Computed values

Experiment gives MgN2Si (wurtzite-type superstructure, orthorhombic, Pna21) a band gap of 5.6 eV (powder, X-ray absorption and emission spectroscopy).
Q: What does HSE06@PBE give for MgN₂Si (No. 160)?
A: The calculated bandgap energy is 2.85 eV.

Task: estimate the DFT-HSE06 result for HgPbSeTe (No. 160).
Answer: calculated bandgap energy 0.00 eV

Task: estimate the DFT-PBEsol result for O₆SnSr₂Zr (No. 123).
Answer: calculated bandgap energy 3.71 eV

Q: What does HSE06@PBE give for B₂InN₃ (No. 42)?
A: The calculated bandgap energy is 3.23 eV.

Experiment gives unstrained CdLi2S4Sn (Pmn21) an optical gap of 3.26 eV (diffuse-reflectance spectroscopy).
Q: What does HSE06@PBE give for wurtz-stannite CdLi₂S₄Sn (-1.5% biaxial strain parallel to (010))?
A: The calculated bandgap energy is 3.05 eV.

Q: What does optB88-vdW give for AlIn₃Sb₄ (No. 8) (Cm atomic arrangement with 33% mixed pairs)?
A: The calculated bandgap energy is 0.00 eV.

Task: estimate the HSE06@PBE result for Al₂LaO₆Y (No. 44) (+3.6% [001]/[100] shear strain).
Answer: calculated bandgap energy 6.08 eV

Task: estimate the LDA (VWN) result for Al₂GaN₄Y (No. 111).
Answer: calculated bandgap energy 1.86 eV